DFT results

zinc-blende GaP [F-43m] by GW (G0W0 from PBE) -> calculated minimum direct band gap 2.767 eV; vs experiment: smallest direct gap = 2.74 eV
Lu2Si2O7 [C2/m], +2% biaxial strain in the (001) plane by HSE06@PBE -> calculated minimum direct band gap 6.399 eV; vs experiment: unstrained Lu2Si2O7 (C2/m): optical gap = 7.15 eV (10 K, exciton peak in synchrotron VUV luminescence excitation)
defect chalcopyrite In₂Se₄Zn, +2.25% biaxial strain in (001), no Poisson relaxation by DFT (LDA) -> calculated minimum direct band gap 0.831 eV; vs experiment: unstrained In2Se4Zn (thiogallate, I-4): smallest direct gap = 1.82 eV (300 K, optical)
B₂NP [P3m1] by DFT-HSE06 -> calculated minimum direct band gap 1.842 eV